Calculated properties

| formula | space group | case | theory | remark | result | experimental value |
|---|---|---|---|---|---|---|
| Li5N | C2/m | - | DFT-r2SCAN | - | average volume per atom 16 Å³ per atom | - |
| P3N5 | Cmc21 | no spin | r2SCAN+rVV10 | - | enthalpy of formation -0.3 eV atom⁻¹ | P3N5 (phase not stated): formation enthalpy = -71.4 kcal/mol, or -0.387 eV/atom (relative to white phosphorus) |
| W7Ge3 | P4/mmm | - | DFT-r2SCAN | - | average volume per atom 16 Å³ per atom | - |
| NiB8 | P-1 | - | DFT-r2SCAN | - | ρ 3.56 g/cm3; signed distance to the hull of all other phases (positive above) 89 meV per atom; cohesive energy 5.99 eV atom⁻¹; density of states at the Fermi level 0.13 per eV per atom | - |
| Ga2HfO5 | P-1 | - | DFT-r2SCAN | - | enthalpy of formation -2.6 eV atom⁻¹ | - |
| SrGa2GeN4 | P6122 | - | DFT-r2SCAN | - | ρ 5.69 g/cm3; signed distance to the hull of all other phases (positive above) 201 meV per atom; cohesive energy 4.31 eV atom⁻¹ | - |
| BaHfAl | Cmcm | - | DFT-r2SCAN | - | ρ 5.39 g/cm3; signed distance to the hull of all other phases (positive above) 35 meV per atom; cohesive energy 4.28 eV atom⁻¹; density of states at the Fermi level 0.52 per eV per atom | - |
| Ti2MnSb3 | P63/mmc | - | DFT-r2SCAN | - | site magnetic moment (max.) 3.96 μ_B; net magnetization 0.35 T; Fermi-level spin polarization magnitude 6 %; min(E_non-FM) − E_FM 32 meV per magnetic atom | - |
| Ga2GeSi2Te3 | P-3m1 | - | optB86b-vdW | - | ρ 4.96 g/cm3; signed distance to the hull of all other phases (positive above) 27 meV per atom | - |
| Cu2OCl2 | Fddd | - | r2SCAN+U | - | enthalpy of formation -0.8 eV atom⁻¹ | formation enthalpy = -384.6 kJ/mol (298 K) |
| CuMgV2O6 | P21/c | - | r2SCAN+U | - | ρ 4.33 g/cm3; signed distance to the hull of all other phases (positive above) 19 meV per atom | - |
| (100) SmAsS surface | Pnma | - | DFT-r2SCAN | 4f levels left out | VBM depth below vacuum 5.4 eV | - |
| Ti3Nb5S12 | P321 | - | DFT-r2SCAN | - | average volume per atom 18 Å³ per atom | - |
| (02-21) SrNi6PtAl6O18 surface | R-3 | - | DFT-r2SCAN | may be polar | γ_surf 1.3 J m-2 | - |
| PbY2Te4 | Pnma | no spin | r2SCAN+rVV10 | - | ρ 6.25 g/cm3; cohesive energy 4.42 eV atom⁻¹ | - |
| YRuVO6 | P-1 | - | DFT-r2SCAN | - | site magnetic moment (max.) 0.99 μ_B; net magnetization 0.01 T; Fermi-level spin polarization magnitude 12 % | - |
| Mn3CoNi2 | C2/m | (010) surface | DFT-r2SCAN | - | work function Φ 4.0 eV | - |
| (110) Fe3Co2Be surface | P4/mmm | - | DFT-r2SCAN | - | γ_surf 2.5 J m-2 | - |
| Co3Bi | Cmcm | - | r2SCAN+rVV10 | - | net spin moment 0.0 Bohr magnetons per atom | - |
| Ag2TiNbS4 | P3 | - | r2SCAN+rVV10 | - | net spin moment 0.0 Bohr magnetons per atom | - |
| MgVMo3N6 | P-6c2 | (11-24) surface | DFT-r2SCAN | - | work function Φ 3.9 eV | - |
| KBaLaTi2ReO9 | P4mm | - | r2SCAN+U | - | enthalpy of formation -3.0 eV atom⁻¹ | - |
| BaMn3S4 | P3121 | - | DFT-r2SCAN | the magnetic order is undecided | site magnetic moment (max.) 4.17 μ_B; net magnetization 0.10 T; min(E_non-FM) − E_FM -152 meV per magnetic atom | - |
| Cu2Pd3Te4 | P1 | - | r2SCAN+rVV10 | - | ρ 7.98 g/cm3; signed distance to the hull of all other phases (positive above) 108 meV per atom; cohesive energy 3.69 eV atom⁻¹; density of states at the Fermi level 0.45 per eV per atom | - |